Formula & Space group & measured & Method & Result \\
\hline
TmPtSn & P-62m & - & DFT (r2SCAN) & imaginary part of the interband dielectric function at 0.5 eV 8.4; imaginary part of the interband dielectric function at 0.75 eV 6.9; imaginary part of the interband dielectric function at 1 eV 13; imaginary part of the interband dielectric function at 1.25 eV 22; imaginary part of the interband dielectric function at 1.5 eV 30; imaginary part of the interband dielectric function at 2 eV 22 \\
trigonal Cs$_{2}$AmBr$_{6}$ & No. 164 & - & hybrid DFT (HSE06) & theoretical minimum direct band gap 0.85 eV \\
tetragonal Zr$_{4}$AuIn$_{3}$ & No. 123 & - & DFT (r2SCAN) & density of states at the Fermi level with spin-orbit coupling 0.57 per eV per atom \\
triclinic Hg$_{7}$CdH$_{12}$ & No. 2 & - & DFT (r2SCAN) & cell volume per atom 17.7 Å^3/atom \\
Cu2InGa2 & P63/mmc & - & DFT (r2SCAN) & main component V$_{zz}$ of the EFG tensor at Cu -2.97 ×10²¹ V/m²; EFG asymmetry parameter η at the Cu site 0.00; magnitude of e²qQ/h at the Cu site 15.8 MHz; Cu NQR frequency ν$_{NQR}$ (highest line) 7.91 MHz; main component V$_{zz}$ of the EFG tensor at In 7.13 ×10²¹ V/m²; EFG asymmetry parameter η at the In site 0.00 \\
alpha-BaTi(PO$_{4}$)$_{2}$ & - & - & DFT (r2SCAN) & Ba 5p orbital occupancy per atom 6.0; occupied Ba 5p band center relative to the valence band maximum -10.16 eV; Ti 3d orbital occupancy per atom 1.9; occupied Ti 3d band center relative to the valence band maximum -3.89 eV; P 3p orbital occupancy per atom 1.0; occupied P 3p band center relative to the valence band maximum -4.90 eV \\
Heusler Au$_{2}$HfIn & - & - & DFT (r2SCAN) & unscreened plasma frequency 5.80 eV; √⟨v_F²⟩ 9.60 ×10⁵ m/s; bulk resistivity × electron mean free path 14.1 ×10⁻¹⁶ Ω m² \\
ScZr2Ir2 & Cmcm & - & DFT (r2SCAN) & enthalpy of formation -0.80 eV/atom \\
monoclinic C$_{6}$H$_{4}$CuN$_{2}$O$_{10}$ & No. 15 & - & r2SCAN+U+rVV10 & magnitude of e²qQ/h at the N site 0.960 MHz; N NQR frequency ν$_{NQR}$ (highest line) 0.875 MHz \\
triclinic Rb$_{2}$Cu$_{2}$NiCl$_{6}$ & No. 2 & - & hybrid DFT (HSE06) & theoretical minimum direct band gap 3.18 eV \\
C12H14N4O4Zn & C2/c & - & r2SCAN+rVV10 & CB effective mass m$_{n}$* within the layers 5.9 m_0; electron density-of-states effective mass 5.1 m_0; effective density of states in the conduction band at 300 K 2.9e+20 per cm³; energy of the next conduction band above the lowest one 0.02 eV; hole effective mass m$_{h}$* 14 m_0; in-plane hole mass 9.3 m_0 \\
monoclinic CsRb$_{2}$Ge$_{2}$Br$_{7}$ & No. 12 & - & hybrid DFT (HSE06) & theoretical band gap 1.60 eV \\
rhombohedral Cs$_{2}$ThU$_{3}$O$_{12}$ & No. 166 & - & DFT (r2SCAN) & average partial charge on cesium by Bader partitioning 0.93 e; average partial charge on thorium by Bader partitioning 2.82 e; average partial charge on uranium by Bader partitioning 3.03 e; average partial charge on oxygen by Bader partitioning -1.15 e \\
rhombohedral KLiGa$_{2}$H$_{8}$ & No. 148 & - & r2SCAN shifted to the HSE06 gap & lowest photon energy with direct absorption coefficient α$_{dir}$ ≥ 1 μm⁻¹ 6.42 eV; theoretical absorption onset energy minus bandgap 0.28 eV; lowest photon energy with direct absorption coefficient α$_{dir}$ ≥ 10 μm⁻¹ 6.62 eV; coefficient of direct absorption for 589 nm light 0.00 per μm; ideal solar cell efficiency for a 0.5 μm thick absorber with direct absorption only 0.0 % \\
orthorhombic BaNiP & No. 64 & - & DFT (r2SCAN) & imaginary part of the interband dielectric function at 3 eV 8.4; imaginary part of the interband dielectric function at 5 eV 6.3 \\
Ag4Se & I4/m & - & DFT (r2SCAN) & partial DOS of Ag 4d states at E$_{F}$ per eV and Ag atom 0.016; partial DOS of Se 4p states at E$_{F}$ per eV and Se atom 0.18 \\
SrMnO3 & Pm-3m & SrMnO3 (4H hexagonal perovskite, P63/mmc): band gap 2.5 eV (film, UV-Vis transmission) & hybrid DFT (HSE06) & theoretical minimum direct band gap 1.91 eV \\
orthorhombic Li$_{2}$Ge$_{4}$O$_{9}$ & No. 29 & - & hybrid DFT (HSE06) & theoretical band gap 4.89 eV \\
monoclinic LaMgB$_{5}$O$_{10}$ & No. 14 & - & r2SCAN shifted to the HSE06 gap & lowest photon energy with direct absorption coefficient α$_{dir}$ ≥ 1 μm⁻¹ 7.86 eV; theoretical absorption onset energy minus bandgap 0.07 eV; lowest photon energy with direct absorption coefficient α$_{dir}$ ≥ 10 μm⁻¹ 8.24 eV; coefficient of direct absorption for 589 nm light 0.00 per μm; ideal solar cell efficiency for a 0.5 μm thick absorber with direct absorption only 0.0 % \\
monoclinic Li$_{2}$SnO$_{3}$ & - & - & r2SCAN shifted to the HSE06 gap & lowest photon energy with direct absorption coefficient α$_{dir}$ ≥ 1 μm⁻¹ 5.29 eV; theoretical absorption onset energy minus bandgap 0.19 eV; lowest photon energy with direct absorption coefficient α$_{dir}$ ≥ 10 μm⁻¹ 5.78 eV; coefficient of direct absorption for 589 nm light 0.00 per μm; ideal solar cell efficiency for a 0.5 μm thick absorber with direct absorption only 0.0 % \\
NaGaUCl6 & P-31c & - & r2SCAN+U & N$_{V}$ (300 K) 6e+19 per cm³; energy offset ΔE to the next same-spin valence band 0.00 eV; energy spacing ΔE between the α- and β-spin valence-band tops 0.39 eV \\
orthorhombic AgTeSe$_{2}$ & No. 31 & - & r2SCAN+rVV10 & ρλ along the worst axis 259 ×10⁻¹⁶ Ω m² \\
tetragonal CaRhIrSi$_{2}$ & No. 119 & - & DFT (r2SCAN) & unscreened Drude plasma frequency ħω_p 4.57 eV; smallest principal Drude plasma energy ħω_p 4.16 eV; lowest-energy plasmon 15.43 eV; solar-weighted absorptance of an optically thick sample 47 %; visible transmittance T$_{vis}$ at a film thickness of 10 nm 30 %; hyperbolic spectral bandwidth Δ(ħω) 0.00 eV \\
hexagonal Y(ClO$_{4}$)$_{3}$ & No. 176 & - & r2SCAN shifted to the HSE06 gap & long-wavelength limit of the optical refractive index n$_{∞}$ 1.64; high-frequency dielectric constant 2.68; index of refraction at 589 nm 1.65; optical birefringence (λ → ∞) 0.004; birefringence Δn at 589 nm 0.003; Abbe number 65 \\